Task: estimate the PET-MAD-S 1.6 (machine-learned potential) result for MgZr3 [I4/mmm, No. 139] (ε_biax = +1.5% in the (001) plane, all other strains zero).
Answer: energy relative to the unstrained cell 5.355 meV/atom and mean in-plane stress, positive in tension 2.466 GPa

Task: estimate the DFT-r2SCAN result for CsScSeTe [R3m] (remark: doubtful).
Answer: hole mass (harmonic mean over directions) 0.413 m_e

Task: estimate the DFT-HSE06 result for β-Sn [I41/amd] (-1% biaxial strain in the (110) plane).
Answer: calculated band gap 0.0 eV
Experiment gives unstrained Sn (I41/amd) a band gap of 0 eV (a metal, no gap).

Q: What does r2SCAN+D3(BJ)-ATM give for Sc3GaSi2 [Immm]?
A: The density of states within about 0.4 eV of the Fermi level is 0.487 states/eV per atom.

Q: What does EAM (force field) give for Ti2Co [I4/mmm, No. 139] (remark: without LO-TO splitting)?
A: The highest zone-center phonon frequency is 272 cm-1.

Task: estimate the DFT-HSE06 result for SnPbS2 [R-3m, No. 166].
Answer: formation energy -0.5 eV/atom

Q: What does DFT-PBEsol give for Rb2HfCl6 [P-3m1, No. 164]?
A: The shear modulus (Hill average) is 4.88 GPa, the Young's modulus (Hill average) is 13.05 GPa, the elastic constant C11 is 32.12 GPa, the elastic constant C12 is 10.37 GPa and the elastic constant C13 is 4.63 GPa.

Task: estimate the PET-OMAD-S (machine-learned potential) result for VHfWC3 [P-3m1].
Answer: formation energy -0.5 eV/atom

Q: What does PET-OMat-S (machine-learned potential) give for ZnTl2SiSe4 [I-42m]?
A: The formation energy is -0.5 eV/atom.

Task: estimate the GLLB-SC result for wurtzite ZnSe (+2% strain applied along the [1-100] axis).
Answer: calculated smallest direct gap 2.231 eV
In experiments on unstrained ZnSe (wurtzite, P63mc), the band gap is 2.83 eV (300 K).

Q: What does r2SCAN+rVV10 give for Au2HgGeS2Se2 [C2, No. 5]?
A: The formation energy is -0.2 eV/atom.

Task: estimate the TM result for Cs2PtCl2Br2 [Pmm2, No. 25].
Answer: calculated band gap 1.9 eV

Q: What does r2SCAN+SOC give for Ba2P [I41/amd, No. 141] (lattice parameters set to Sr2P values)?
A: The calculated band gap is 0.0 eV.

Task: estimate the PET-OMat-S (machine-learned potential) result for Tl2AgIrCl6 [P-3m1, No. 164] (lattice parameters set to Cs2AgIrCl6 values).
Answer: lowest optical phonon at the zone centre (negative if imaginary) -32.53 cm⁻¹

Task: estimate the TPSS result for Rb2AuF [R-3m, No. 166].
Answer: mean electron effective mass 0.48 m_e

Q: What does DFT-r2SCAN give for MgBi2ZrO6 [R-3]?
A: The lowest optical phonon at the zone centre (negative if imaginary) is 76.62 cm⁻¹, the mean electronic relative permittivity is 5.282, the long-wavelength refractive index (mean over directions) is 2.298 and the birefringence (extraordinary less ordinary index) is 0.024.

Q: What does DFT-PBEsol give for TaAl [Cmmm]?
A: The density of states within about 0.2 eV of the Fermi level is 0.362 states/eV per atom, the mean Fermi velocity is 5.789 10⁵ m/s, the shear modulus (Hill average) is 69.79 GPa, the Young's modulus (Hill average) is 183.7 GPa, the Poisson's ratio (Hill average) is 0.316 and the longitudinal speed of sound in a polycrystal is 4.962 km/s.

Task: estimate the DFT-HSE06 result for InAlTe2 [Cm, No. 8].
Answer: calculated band gap 1.0 eV

Q: What does DFT-PBEsol give for NaCuHgSnSe4 [I-4] (-2.4% biaxial strain in the (110) plane) (remark: without LO-TO splitting)?
A: The highest zone-center phonon frequency is 238 cm-1.

Q: What does DFT-r2SCAN give for BaCd2AgSi [I4mm]?
A: The calculated band gap is 0.0 eV.

Q: What does DFT-r2SCAN give for TiTaHfAl5 [P4/mmm, No. 123]?
A: The volume is 17 Å³/atom.

Q: What does BEEF-vdW give for C15 TaCr2 (+2% axial strain along [111] at fixed cross-section)?
A: The density of states within about 0.2 eV of the Fermi level is 1.055 states/eV per atom, the energy relative to the unstrained cell is 5.720 meV/atom and the uniaxial stress, positive in tension is 6.838 GPa.

Q: What does DFT-HSE06 give for Sn3SiGe4 [Amm2] (-0.5% biaxial strain in the (100) plane)?
A: The volume is 27 Å³/atom.

Task: estimate the PET-OMat-S (machine-learned potential) result for Ta2PdSi2 [Immm].
Answer: shear modulus (Hill average) 84.44 GPa, Young's modulus (Hill average) 221.1 GPa, Poisson's ratio (Hill average) 0.309, longitudinal speed of sound in a polycrystal 5.191 km/s, transverse speed of sound in a polycrystal 2.729 km/s and elastic Debye temperature 365.5 K